Within r2SCAN meta-GGA, FeY in P6_3/mmc, #194 is found to have an electronic density of states near the Fermi level (within about 0.2 eV) of 1.076 states/eV per atom and an average electron speed at the Fermi level of 2.910 10⁵ m/s.
GaB3N2As2 in Pmm2 was studied in r2SCAN+D3(BJ), where its cell volume per atom equals 14.5 Å³ per atom.
AlGaInSb3 in Cm, #8 ([001] axis strained uniaxially by -1.5%) was studied in HSE06 hybrid DFT (remark: doubtful: the k-mesh, or the interpolation on it, may be too coarse), where its theoretical VBM–CBM gap equals 1.02 eV.
Within r2SCAN meta-GGA, Al8SiCN4S2 in Amm2, #38 (-4.5% [100] uniaxial strain, lateral dimensions fixed) is found to have an electronic density of states near the Fermi level (within about 0.4 eV) of 0.100 states/eV per atom and a uniaxial stress (tension positive) of -11.15 GPa.
Within DFT (PBEsol), ScIrBa2O6 in P4/mmm, #123 (P4/mmm configuration, 67% heteroatomic pairs) is found to have an electronic density of states near the Fermi level (within about 0.4 eV) of 0.525 states/eV per atom and a highest spin magnetic moment among all atomic sites of 0.245 Bohr magnetons.
Within PET-OMAD-S (machine-learned potential), Pd7Ge in Fm-3m, #225 is found to have a G_VRH of 39.35 GPa, an aggregate Young's modulus Y (VRH) of 110.2 GPa, a c11 of 207.6 GPa, a c12 of 170.8 GPa, a c44 of 65.08 GPa and a Hill-averaged Poisson ratio of 0.400.
FeCuBi2O6 in R3 was studied in WC (remark: not the ground state), where its theoretical VBM–CBM gap equals 0.00 eV.
Within r2SCAN meta-GGA, Sr3Y2MoO9 in P-3m1 is found to have a CBM effective mass of 0.90 m_0.
Al2InVCa2S8 in P-42m, #111 was studied in r2SCAN meta-GGA, where its G_VRH equals 19.38 GPa, its aggregate Young's modulus Y (VRH) equals 50.24 GPa, its c11 equals 60.13 GPa, its c12 equals 28.59 GPa, its c13 equals 19.18 GPa and its c33 equals 128.7 GPa.
Within EV93, Ni4CoPd4 in I4/mmm, #139 is found to have an electronic density of states near the Fermi level (within about 0.2 eV) of 1.227 states/eV per atom, a spin polarisation in the vicinity of the Fermi level of -78.07 % and a highest spin magnetic moment among all atomic sites of 2.033 Bohr magnetons.
Au2NiPd3 in P4/mmm, #123 was studied in DFT-LDA, where its electronic density of states near the Fermi level (within about 0.2 eV) equals 0.999 states/eV per atom, its spin polarisation in the vicinity of the Fermi level equals -50.36 % and its highest spin magnetic moment among all atomic sites equals 0.825 Bohr magnetons.
Al4Pt2Mn in R-3m, #166 was studied in r2SCAN+rVV10 (remark: doubtful), where its cell volume per atom equals 15.3 Å³ per atom.
In experiments on TiSe2 (1T, normal (undistorted) phase, P-3m1), the band gap is 0.08 eV (single crystal, ARPES). TiSe2 in P6_3/mmc, #194 was studied in HSE06+D3(BJ) (remark: doubtful), where its theoretical VBM–CBM gap equals 0.28 eV.
Within HSE06 hybrid DFT, FeLa2LiO6 in R-3, #148 (remark: not the ground state) is found to have a CBM effective mass of 1.59 m_0.
In2PdRh in P4/mmm, #123 (initial space group P4/mmm, form 1) was studied in r2SCAN meta-GGA, where its E_form equals -0.52 eV per atom.
Xe in P63/mmc was studied in PBEsol+D3, where its total energy with respect to the face-centered cubic phase equals -0.03 meV atom⁻¹.
Al3Co4Ni2 in P-3m1, #164 was studied in r2SCAN meta-GGA, where its c13 equals 70.34 GPa, its c33 equals 376.8 GPa, its c44 equals 59.25 GPa, its highest spin magnetic moment among all atomic sites equals 1.538 Bohr magnetons, its Hill-averaged Poisson ratio equals 0.321 and its isotropic aggregate VP equals 6.194 km/s.
Within SevenNet-0 (machine-learned potential), SrBa2As2 in P-3m1 is found to have an E_form of -1.07 eV per atom.
Within DD-PBE0, PbCaTeO6 in P312, #149 (with the lattice vectors of SrPbTeO6) is found to have a theoretical Eg (direct) of 3.971 eV.
Within HSE06+D3, C13H16Ru in P212121 (at 8 GPa) is found to have a CBM effective mass of 3.71 m_0.
Within r2SCAN meta-GGA, Ag5Na7Sb4O16 in P2, #3 is found to have an E_form of -1.40 eV per atom.
Within rev-vdW-DF2, GeP4S7 in P-3m1, #164 (remark: doubtful) is found to have a hole eff. mass (directional harmonic avg.) of 0.366 m_0.
K2VCl3F in Immm (spins ferromagnetic) was studied in r2SCAN meta-GGA, where its highest spin magnetic moment among all atomic sites equals 2.655 Bohr magnetons.
Within PBEsol+DMFT, FePdSrP2 in F222, #22 (with the lattice vectors of SrPdFeAs2) is found to have a maximum dynamically screened moment of a d shell in the paramagnetic state of 1.747 Bohr magnetons and a largest instantaneous d-shell moment m_inst of 2.280 Bohr magnetons.
C17H10N5O8Te4 in P-1, #2 was studied in optB86b-vdW (remark: doubtful: it includes the strain energy of another functional's geometry), where its E_form equals -0.05 eV per atom.
Nb2Ti in P6_3/mmc, #194 was studied in HSE06 hybrid DFT, where its theoretical VBM–CBM gap equals 0.00 eV.
Hf2In2O7 in C2/m, #12 was studied in GW (G0W0@HSE06), where its theoretical Eg (direct) equals 4.779 eV.
V5TiC4 in P4/m, #83 was studied in AM05, where its electronic density of states near the Fermi level (within about 0.2 eV) equals 0.539 states/eV per atom.
ordered Mg0.25Cd0.25Hg0.5S in R3m, #160 was studied in PET-MAD-S 1.6+D3(BJ) (machine-learned potential), where its lowest optical phonon frequency at Γ (imaginary shown as negative) equals 20.20 cm-1.
LiNa2SbTe4 in I-4, #82 was studied in SevenNet-l3i5 (machine-learned potential), where its cell volume per atom equals 34.0 Å³ per atom.
tetragonal Pb3O4 was studied in DFT (PBEsol), where its hole eff. mass (directional harmonic avg.) equals 1.067 m_0.
Within DFT (PBEsol), InPd2Zr2P in I-42d, #122 is found to have a cell volume per atom of 19.4 Å³ per atom.